DFT results

Formula, Symmetry, Case, Functional, Remark, Result, lab value
ordered Si0.5Ge0.5, P3m1, "neutral vacancy on the Si sublattice (site 1 of 4), 32-atom supercell", DFT (PBE), -, average outward breathing displacement of the defect's nearest neighbours -0.132 Å; maximum host-atom displacement Δr_max 0.365 Å, -
A15 Nb3Pt, -, -, DFT-LDA, -, average volume per atom 16.5 Å^3/atom, volume 17.16 Å³/atom (diffraction)
Mg3SbAs, C2/m, -, PBE+D3(BJ), -, average volume per atom 23.6 Å^3/atom, -
β-tungsten disilicide, -, "N atom occupying a Si lattice site, 5.56% N doping", DFT (PBEsol), -, calculated occupied-unoccupied gap 0.000 eV, -
hafnium disulphide, P63mc, -, PBE+D3(BJ), -, a 3.610 Å; lattice parameter c 11.66 Å, -
rock salt zirconium monocarbide, -, "(110) face, 6.7 Å thick film", optB86b-vdW, -, workfunction 3.31 eV, ZrC (Fm-3m): work function 3.8 eV
NaAgO, I4/mmm, "(110) face, 6.6 Å thick film", DFT (PBEsol), -, mean NN distance 2.126 Å; vertical distance between the film's topmost and bottommost nuclei 4.471 Å; smallest interatomic separation 2.032 Å, -
wurtzite aluminum nitride, P63mc, "C atom occupying a N lattice site, biaxial ε∥ = -0.5% on (0001), 5.56% C", vdW-DF-cx, doubtful, total spin moment ms of the cell 1 μ_B, -
HgCdZn2S4, P3m1, -, vdW-DF-cx, -, calculated largest gap near EF 0.658 eV; calculated occupied-unoccupied gap 0.658 eV, -
AgO4I, I-42m, "(110) face, 3.7 Å thick film", DFT (PBEsol), doubtful: it includes the strain energy of another functional's geometry, specific surface energy 0.16 J m-2, -
Li2AgSn, Fm-3m, "(110) surface, 6.9 Å film", DFT (PBE), -, mean NN distance 2.766 Å; vertical distance between the film's topmost and bottommost nuclei 4.885 Å; smallest interatomic separation 2.655 Å, -
θ-Al2Cu, -, "(101) face, 7.5 Å thick film", optB88-vdW, -, workfunction 4.51 eV, -